| compound | symmetry | case | method | remark | result | measured |
|---|---|---|---|---|---|---|
| (110) AlCuNi surface | I4mm, tetragonal | t_film = 8.2 Å | GGA-PBEsol | - | work function φ 4.90 eV | - |
| ordered Ga0.5Al0.5N | Cm, monoclinic | - | PBE+rVV10L | - | calculated maximum bandgap in the neighbourhood of the Fermi energy 2.920 eV; calculated HOMO-LUMO energy gap ΔEHL 2.920 eV | - |
| TiW6 | Fmmm, orthorhombic | - | r²SCAN | - | atomic volume 16.0 Å³/atom | - |
| fcc lithium | - | - | AM05 | - | density of electronic states g(E) within roughly 0.4 eV on either side of the Fermi level 0.496 states/eV per atom; directionally averaged bare plasma frequency 6.579 eV; direction-averaged resistivity scaling figure of merit (ρ0λ) 9.533 10⁻¹⁶ Ω m² | Li (Im-3m): plasma energy 6.4 eV (Drude fit to optical data) |
| (100) ordered In0.75Ga0.25Te0.5Se0.5 surface | C2, monoclinic | t_film = 4.1 Å | HSE | - | IP 5.72 eV | - |
| ordered SnZr0.5Ti0.5O3 | R3m, rhombohedral | - | GGA-PBEsol | - | ω_max(Γ) of the simulation cell 784.8 cm^-1; hole effective mass (harmonic mean over directions) 0.684 m_0; Voigt–Reuss–Hill shear modulus 42.42 GPa; aggregate Young's modulus Y (VRH) 114.0 GPa; stiffness matrix element C11 229.7 GPa; stiffness matrix element C12 118.9 GPa | - |
| (11-20) Ag2CuIn surface | P3m1, trigonal | t_film = 6.0 Å | GGA-PBEsol | doubtful | density of electronic states g(E) within roughly 0.2 eV on either side of the Fermi level 0.404 states/eV per atom | - |
| (110) zinc-blende aluminum arsenide surface | F-43m, cubic | t_film = 12.2 Å | r²SCAN | doubtful: it includes the strain energy of another functional's geometry | E_surf 0.86 J/m² | - |